Fe7CoPtNi5 (P4mm) by DFT-PBEsol => volume per atom 11.2 Å³ per atom
YVAs2 (P4/mmm) by MACE-MPA-0 (machine-learned potential) => volume per atom 21.0 Å³ per atom
Zr2Ta3C5 (C2/m), +1.5% biaxial strain in the (001) plane by DFT-PBEsol => volume per atom 11.8 Å³ per atom
Si3Ge5 (Cm) by DFT-r2SCAN => volume per atom 21.7 Å³ per atom
InSe (indium monoselenide) (P63/mmc) by DFT-PBEsol => volume per atom 24.5 Å³ per atom
ZrMoN2 (P-6m2) by SevenNet-l3i5 (machine-learned potential) => volume per atom 11.3 Å³ per atom
FeAg (P4/mmm) by WC => volume per atom 14.3 Å³ per atom
TiTaSi4 (F222) by DFT-PBEsol => volume per atom 14.1 Å³ per atom
W3MoTe8 (Pm), at 8 GPa by PBE+D3(BJ) => volume per atom 22.1 Å³ per atom
BaCaTi2O6 (P4/mmm), P4/mmm-type order, 33% pairs of dissimilar atoms by rigid-ion Morse (force field) => volume per atom 12.1 Å³ per atom
GdAu2 (P6/mmm), at 3 GPa by DFT-PBEsol => volume per atom 20.4 Å³ per atom
MnFePd3Ni3 (P-4m2), uniaxial [110] strain of +1% by DFT-PBE => volume per atom 13.2 Å³ per atom
YAl3Sb4 (Pmm2) by DFT-PBEsol (remark: doubtful: it relaxed to a cell whose proportions differ from the given one's by over 8%) => volume per atom 29.4 Å³ per atom
Sr2HfTiO6 (P4/mmm) by DFT-PBEsol => volume per atom 12.8 Å³ per atom
Li3AsO4 (lithium arsenate) (Pmn21), uniaxial [001] strain of -1.2% by DFT-PBEsol => volume per atom 10.5 Å³ per atom
Cs2AgAuI3Cl3 (Amm2), Amm2-type order, 33% pairs of dissimilar atoms by DFT-PBE => volume per atom 38.6 Å³ per atom
La2RuAlO6 (P4/mmm) by DFT (LDA) => volume per atom 11.2 Å³ per atom
WSSe (Cm) by GFN1-xTB (tight binding) => volume per atom 17.9 Å³ per atom
BaPbZr2O6 (I-42m) by MACE-MPA-0 (machine-learned potential) => volume per atom 15.0 Å³ per atom
Fe (iron) (Fm-3m), FM spin arrangement by r2SCAN+rVV10 (remark: doubtful) => volume per atom 12.0 Å³ per atom; vs experiment: Fe (Fm-3m): volume 11.58 Å³/atom (diffraction)
zinc blende indium antimonide (F-43m) by DFT-PBE => volume per atom 36.5 Å³ per atom; vs experiment: volume 34.12 Å³/atom (diffraction)
Sr3Ru2S7 (C2/m), at 1 GPa by DFT-r2SCAN => volume per atom 21.4 Å³ per atom
Ta2NbVC3 (R3m), at 15 GPa by DFT-PBEsol => volume per atom 11.0 Å³ per atom
wurtzite CuCl (P63mc), -3% uniaxial strain along [11-20] by GFN1-xTB (tight binding) => volume per atom 20.8 Å³ per atom; vs experiment: unstrained CuCl (P63mc): volume 21.25 Å³/atom (diffraction)